According to DFT (PBE), CsI<sub>6</sub>Li<sub>4</sub>Rb (C2/m, No. 12) has a hole mass (harmonic mean over directions) of 0.769 m_e.

According to r2SCAN+D3(BJ), MgSn3O4 (Pmm2) has a volume of 17.1 Å³ per atom.

At the hybrid DFT (HSE06) level, a free-standing 2D crystal of CdCl<sub>2</sub> shows a theoretical smallest direct gap of 5.334 eV.

At the PET-MAD-S 1.6 (machine-learned potential) level, GeMgSe<sub>2</sub> (P3m1, No. 156) shows a volume of 26.4 Å³ per atom.

According to hybrid DFT (HSE06), DyLiSe<sub>2</sub> (R-3m, No. 166) has a largest spin moment on one atom of 4.883 μB.

At the rev-vdW-DF2 level, HgI<sub>6</sub>Pb<sub>2</sub> (P3m1, No. 156) shows a hole mass (harmonic mean over directions) of 0.904 m_e.

According to DFT (r2SCAN), Ag2HgSiTe4 (I-42m) has a shear modulus (Hill average) of 14.41 GPa, a Young's modulus (Hill average) of 39.00 GPa, an elastic constant C11 of 56.51 GPa, an elastic constant C12 of 37.55 GPa and an elastic constant C13 of 38.91 GPa.

According to MACE-MPA-0 (machine-learned potential), CoIrRuW (Pmmm, No. 47) (uniaxially strained by +1.5% along [100]) has a lowest optical phonon at the zone centre (negative if imaginary) of 112.0 cm⁻¹.

According to PBE+U, F<sub>12</sub>NiSb<sub>2</sub> (I-42d, No. 122) has a volume of 16.1 Å³ per atom.

At the DFT (PBEsol) level, ClCu<sub>3</sub>S<sub>3</sub>Te (R3m, No. 160) (biaxial ε<sub>∥</sub> = +1%, (0001) plane) (remark: doubtful) shows a static dielectric constant of 13.6.

At the DFT (PBEsol) level, CdH<sub>2</sub>O<sub>4</sub>Si (Pm, No. 6) shows a theoretical band gap of 2.22 eV.

According to DFT (PBE), ordered MgSe<sub>0.75</sub>S<sub>0.25</sub> (Pm-3m, No. 221) has a bulk modulus of 64 GPa.

According to DFT (PBE), O<sub>4</sub>TaW (P-42<sub>1</sub>m, No. 113) (uniaxially strained by +3% along [100]) has a density of states within about 0.4 eV of the Fermi level of 0.375 states/eV per atom.

According to SCAN, a sheet of In3GaTe2Se2 (-2% uniaxial strain in its plane, at right angles to a shortest lattice vector) has a theoretical band gap of 1.58 eV.

According to DFT (PBEsol), R8 Ge (R-3, No. 148) has a volume of 20.6 Å³ per atom. As measured, Ge (Fd-3m) has a volume of 22.63 Å³/atom (diffraction).

At the rev-vdW-DF2 level, Cu<sub>3</sub>Ge<sub>3</sub>O<sub>8</sub>Zn<sub>2</sub> (P4mm, No. 99) shows a magnetic moment of 0.01 μB per atom.

According to PET-OMat-S (machine-learned potential), IrPtCoAl3 (P4mm) (-0.8% uniaxial strain along [100]) has a volume of 13.4 Å³ per atom.

According to DFT (PBEsol), PbSn4S5 (I4/mmm) (-1% uniaxial strain along [001]) (remark: doubtful: the gap is so narrow that the bands may be crossed or inverted) has a theoretical band gap of 0.08 eV.

At the PET-MAD-S 1.6 (machine-learned potential) level, zinc-blende SnC (F-43m) (-1.6% uniaxial strain along [110]) shows a volume of 15.9 Å³ per atom.

At the DFT (PBEsol) level, Al<sub>6</sub>Co<sub>2</sub>RhRu<sub>3</sub> (Cm, No. 8) shows a shortest distance from Co to its first shell of neighbours of 2.496 Å and a longest distance from Co to its first shell of neighbours of 2.560 Å.

According to DFT (PBE), face-centered cubic Li has a density of states within about 0.4 eV of the Fermi level of 0.476 states/eV per atom.

According to DFT-LDA, OSn (Cmc2<sub>1</sub>, No. 36) (under an applied pressure of 6 GPa) (remark: doubtful) has a volume of 14.8 Å³ per atom. Experimentally, OSn (Cmc21) at ambient pressure has a volume of 19.88 Å³/atom (diffraction).

According to DFT (PBE), ordered Sn<sub>0.2</sub>Si<sub>0.3</sub>Ge<sub>0.5</sub> (R3m, No. 160) (uniaxially strained by -1.5% along [1-100]) has a volume of 24.8 Å³ per atom.

According to GFN1-xTB (tight binding), WZ AlAs (remark: without LO-TO splitting) has a highest zone-center phonon of 343 cm⁻¹. When AlAs (zinc blende, F-43m) is measured, the highest zone-centre phonon is 363 cm⁻¹ (Raman).